DFT results

According to HISS, HfZr2Zn3 in P4/mmm, No. 123 has a density of states within about 0.2 eV of the Fermi level of 0.194 states/eV per atom.
At the r2SCAN meta-GGA level, SrLa2 in I4/mmm, No. 139 shows a density of states within about 0.2 eV of the Fermi level of 1.200 states/eV per atom, a mean Fermi velocity of 2.915 10⁵ m/s, a Drude plasma energy (mean over directions) of 2.899 eV, a Drude plasma energy (in the basal plane) of 3.246 eV, a Drude plasma energy (along c) of 2.034 eV and a resistivity times mean free path, ρλ (mean over directions) of 19.88 10⁻¹⁶ Ω m².
According to HSE06 hybrid DFT, Pt2CoAl3 in P4/mmm, No. 123 (uniaxial [110] strain of -1.5%) has a density of states within about 0.2 eV of the Fermi level of 0.214 states/eV per atom, an energy relative to the unstrained cell of 1.733 meV/atom and a uniaxial stress, positive in tension of -2.844 GPa.
At the GGA-PBEsol level, Hf3TiN4 in P4/mmm shows a density of states within about 0.2 eV of the Fermi level of 0.349 states/eV per atom.
According to r²SCAN+SOC, WMoIrCo in Pmmm, No. 47 has a density of states within about 0.2 eV of the Fermi level of 0.516 states/eV per atom and a mean Fermi velocity of 6.060 10⁵ m/s.
According to optB86b-vdW, TaP in P-62m, No. 189 has a density of states within about 0.2 eV of the Fermi level of 0.406 states/eV per atom.
According to BEEF-vdW, Ba2Zn3Ga in Pmm2, No. 25 has a density of states within about 0.2 eV of the Fermi level of 0.858 states/eV per atom.
According to HSE06 hybrid DFT, ZrTaW2Si2 in Fmm2, No. 42 has a density of states within about 0.2 eV of the Fermi level of 0.583 states/eV per atom.
At the MS-B86bl level, Nb3RuCN2 in Imm2, No. 44 shows a density of states within about 0.2 eV of the Fermi level of 0.531 states/eV per atom.
At the AM05 level, rhombohedral LaFeO3 in R-3c, No. 167 (-2.4% equibiaxial strain in (0001)) shows a density of states within about 0.2 eV of the Fermi level of 0.615 states/eV per atom, a spin polarisation near the Fermi level of -58.01 % and a largest spin moment on one atom of 2.865 μB. Measurements on unstrained LaFeO3 (orthorhombic perovskite, Pnma) find an ordered moment of 3.9 μB (for Fe).
According to r²SCAN+D3(BJ), 1T-TiTe2 in P-3m1 has a density of states within about 0.2 eV of the Fermi level of 0.419 states/eV per atom and a mean Fermi velocity of 4.040 10⁵ m/s.
At the WC level, CuAgZn2 in Fm-3m, No. 225 shows a density of states within about 0.2 eV of the Fermi level of 0.242 states/eV per atom and a mean Fermi velocity of 13.96 10⁵ m/s.